Task: estimate the HSE06 result for tetragonal Zn3WN4 in I-42m.
Answer: average electron effective mass 0.63 mₑ

Task: estimate the PBEsol result for tetragonal TiCo4Ge3 in I4/mmm.
Answer: density ρ 8.742 g/cm³, average nearest-neighbour interatomic distance 2.461 Å, a 4.079 Å, lattice constant c 11.45 Å and mean bond length between the Ge site and its 8 nearest neighbours 2.488 Å

Task: estimate the AM05 result for orthorhombic BaInGa2Ge in Imm2.
Answer: DOS near E_F (about ±0.2 eV) 0.306 states/eV per atom

Q: What does r2SCAN give for monoclinic InAl3AsSb3 in Cm (+1% (001) biaxial strain)?
A: The strain energy is 1.823 meV atom⁻¹ and the average in-plane stress (σ_xx + σ_yy)/2 (tensile > 0) is 0.992 GPa.

Task: estimate the SG4 result for cubic TiRh2In in Fm-3m.
Answer: theoretical E_gap 0.0 eV

Task: estimate the r2SCAN result for BaSiCl4F2 in I4/mmm.
Answer: density ρ 2.418 g/cm³, average nearest-neighbour interatomic distance 2.063 Å, a 7.453 Å, lattice constant c 8.535 Å, mean nearest-neighbour distance of F 1.664 Å and mean nearest-neighbour distance of Cl 2.227 Å

Task: estimate the r2SCAN+D3(BJ)-ATM result for cubic ZrIrPdAl in F-43m.
Answer: mean atomic volume 16 A^3/atom

Task: estimate the PBEsol on HSE06 bands with spin–orbit coupling result for 4H-SnS2 (pressure: 1.5 GPa).
Answer: spherically averaged electron mobility μ_n (300 K) 119.9 cm² V⁻¹ s⁻¹, electron mobility in the ab plane at room temperature 122.4 cm² V⁻¹ s⁻¹, electron mobility along the c axis at room temperature 114.9 cm² V⁻¹ s⁻¹, hole mobility μ_h at room temperature (averaged over directions) 13.18 cm² V⁻¹ s⁻¹, hole mobility in the ab plane at room temperature 3.396 cm² V⁻¹ s⁻¹ and μ_h (∥ c, 300 K) 32.73 cm² V⁻¹ s⁻¹
Measurements on SnS2 (P-3m1) find an electron mobility of 18 cm²/(V s) (Hall mobility, n-type). Measurements on SnS2 (P-3m1) at ambient pressure find an electron mobility of 50 cm²/(V s) (single crystal) and an electron mobility of 51.5 cm²/(V s) (295 K, Hall mobility, highest value in a review's table).

Task: estimate the r2SCAN result for SnCSi6 in Cm.
Answer: DOS near E_F (about ±0.4 eV) 0.128 states/eV per atom and maximum phonon frequency at Γ (simulation cell) 716.6 cm^-1

Q: What does SevenNet-0+D3(BJ) (machine-learned potential) give for Ba2CN2Cl2 in C2/m?
A: The bulk modulus B is 38 GPa.

Task: estimate the HISS result for monoclinic HfSnS3Se in Cm.
Answer: theoretical E_gap 1.7 eV

Task: estimate the TM result for GaBAs2 in P3m1 (+2.4% biaxial strain in the (0001) plane, other dimensions held).
Answer: strain energy 13.24 meV atom⁻¹ and average in-plane stress (σ_xx + σ_yy)/2 (tensile > 0) 4.983 GPa

Q: What does PET-OMAD-S (machine-learned potential) give for chalcopyrite ZnGeAs2 in I-42d (+2.4% biaxial strain in the (001) plane)?
A: The mean atomic volume is 23 A^3/atom.
In experiments on unstrained ZnGeAs2 (I-42d), the volume is 22.40 Å³/atom (diffraction).

Task: estimate the HSE06 result for Ag2PbZrS2Se2 in C2 (remark: doubtful: it relaxed to a cell whose proportions differ from the given one's by over 8%).
Answer: mean atomic volume 27 A^3/atom

Q: What does r2SCAN give for tetragonal Ti2ZnSb3 in P-4m2?
A: The e-ph resistivity at room temperature (I ∥ ab) is 38.05 micro-ohm cm, the e-ph resistivity at room temperature (I ∥ c) is 125.2 micro-ohm cm, the electron-phonon coupling strength λ is 0.473 and the mean free path of electrons at room temperature is 3.875 nm.

Task: estimate the LDA result for cubic MgRuIrGa in F-43m.
Answer: DOS near E_F (about ±0.2 eV) 0.828 states/eV per atom and mean magnitude of the group velocity on the Fermi surface 5.094 10⁵ m/s

Q: What does PBEsol give for trigonal Hf3WAl2 in P-3m1?
A: The min. optical phonon freq. at Γ (imag. as negative) is 88.97 cm^-1.

Q: What does r2SCAN give for BeHgS2 in Pmc21?
A: The min. optical phonon freq. at Γ (imag. as negative) is 28.98 cm^-1.

Task: estimate the PBEsol result for tetragonal Ca2RhAgN in P4/mmm.
Answer: DOS near E_F (about ±0.2 eV) 0.415 states/eV per atom, Hill-averaged shear modulus G_H 44.27 GPa, VRH-averaged elastic modulus E 112.8 GPa, elastic modulus C11 129.4 GPa, elastic modulus C12 22.03 GPa and elastic modulus C13 48.99 GPa

Task: estimate the r2SCAN result for Zn3CoN in P4/mmm.
Answer: density ρ 7.180 g/cm³, average nearest-neighbour interatomic distance 2.105 Å, Co–neighbour distance averaged over the 2 closest atoms 1.815 Å and Zn–neighbour distance averaged over the 2 closest atoms 2.298 Å

Q: What does PBEsol give for tetragonal EuAgSeF in P4/nmm ([110] axis strained uniaxially by +3%)?
A: The a is 4.114 Å, the lattice constant c is 8.965 Å, the density ρ is 7.834 g/cm³, the average nearest-neighbour interatomic distance is 2.621 Å, the minimum first-shell coordination distance d_min of Se is 2.754 Å and the longest Se bond length in the first coordination shell is 2.754 Å.
Experimentally, unstrained EuAgSeF (P4/nmm) has a = 4.154 Å (powder, Rietveld refinement).

Q: What does PBEsol give for rhombohedral Zr2V3Cr in R-3m (remark: without LO-TO splitting)?
A: The maximum zone-center phonon frequency (no LO-TO splitting) is 284 cm^-1.

Task: estimate the PET-MAD-S 1.6 (machine-learned potential) result for monoclinic Mg2La2Au2Si3Ge in C2.
Answer: Hill-averaged shear modulus G_H 46.07 GPa, VRH-averaged elastic modulus E 116.4 GPa, Poisson's ratio (Voigt–Reuss–Hill average) 0.263, longitudinal wave speed c_L in a polycrystal 4.470 km s⁻¹, S-wave velocity of the polycrystalline material 2.534 km s⁻¹ and θ_D from the mean sound velocity 307.5 K

Task: estimate the PBEsol result for rhombohedral In5NP4 in R3m ([0001] axis strained uniaxially by -3%) (remark: without LO-TO splitting).
Answer: maximum zone-center phonon frequency (no LO-TO splitting) 505 cm^-1